PBEsol predicts that the (010) GeN2Sn surface (space group Ima2) (7.8 Å thick film) has a calculated band gap of 1.13 eV.
HSE06 predicts that Al2As3GaInSb (space group Cm) has a calculated band gap of 1.33 eV.
PBE predicts that CdPb2Se5SnZn (space group Cm) has a calculated band gap of 0.39 eV.
HSEsol predicts that the (100) CdHgTe2 surface (space group Pmn21) (4.6 Å thick film) has a calculated band gap of 2.60 eV.
MS2 predicts that HfO4W (space group Pc) has a calculated band gap of 0.00 eV.
PBE gives the (110) C3TaTiV surface (space group I4mm) (6.5 Å thick film) a calculated band gap of 0.00 eV.
r2SCAN+D3(BJ) predicts that a two-dimensional (2D) nanosheet of 3R-MoSe2 (space group R3m) (4 layers thick) has a calculated band gap of 1.09 eV. Experiment gives MoSe2 (3-layer polytype, R3m) an optical gap of 1.4 eV (nanostructure, 2 layers, 4 K, photoluminescence).
HSEsol predicts that the (11-20) AlInN4Sc2 surface (space group P3m1) (5.2 Å thick film) has a calculated band gap of 2.16 eV.
HSE06 predicts that AlN2Sc (space group P4/mmm) has a calculated band gap of 1.83 eV.
LDA predicts that the (110) Fe2MoTi surface (space group P4/mmm) (4.2 Å thick film) has a calculated band gap of 0.00 eV.
vdW-DF-C09 predicts that Bi4Se3S3 (space group P2/m) has a calculated band gap of 0.30 eV.
r²SCAN gives the (010) Al2B2N3P surface (space group Cm) (4.0 Å thick film) a calculated band gap of 0.96 eV.